Simulation summary

RaAs2O6 (P-31m), +0.8% uniaxial strain along [1-100]
functional: B1WC
calculated smallest direct gap: 5.244 eV

Pb2SSe (P3m1), on the lattice of Hg2SSe
functional: r2SCANh
calculated smallest direct gap: 1.125 eV
experiment: unstrained PbS0.5Se0.5 (alloy, Fm-3m): band gap = 0.33 eV (300 K)

Cs₂KCrBrCl₅ (I4mm)
functional: SevenNet-l3i5 (machine-learned potential)
elastic constant C44: 4.33 GPa
Poisson's ratio (Hill average): 0.300
longitudinal speed of sound in a polycrystal: 2.881 km/s
transverse speed of sound in a polycrystal: 1.540 km/s
elastic Debye temperature: 160.2 K

Ca₂MnCl₆ (R3̄)
functional: DFT (LDA)
volume: 23.6 Å³/atom

Zn₂HfZrN₄ (P2/m)
functional: HISS+SOC
lowest optical phonon at the zone centre (negative if imaginary): 43.99 cm⁻¹

Ir7Hg (Fm-3m), -1.5% biaxial strain in the (111) plane
functional: vdW-DF-cx
volume: 14.4 Å³/atom

SnVS₄ (P3̄m1)
functional: rVV10
calculated band gap: 0.00 eV

FeCoIn (P3m1)
functional: DFT-r2SCAN
density of states within about 0.2 eV of the Fermi level: 0.769 states/eV per atom
spin polarisation near the Fermi level: -54.83 %
largest spin moment on one atom: 2.920 μB

Ba₂SbSnAs (P2₁/m)
functional: PET-OMat-S (machine-learned potential)
formation energy: -0.81 eV/atom

BaTi₂TlO₆ (Cm)
functional: AM05
calculated band gap: 0.00 eV

Hf₂ZrMoN₂ (Amm2)
functional: PET-OMat-S (machine-learned potential)
formation energy: -1.05 eV/atom

PbSi₅ (Fmm2), -3% uniaxial strain along [100], other dimensions held
functional: DFT-PBEsol
density of states within about 0.4 eV of the Fermi level: 0.171 states/eV per atom
energy relative to the unstrained cell: 8.706 meV/atom
uniaxial stress, positive in tension: -3.790 GPa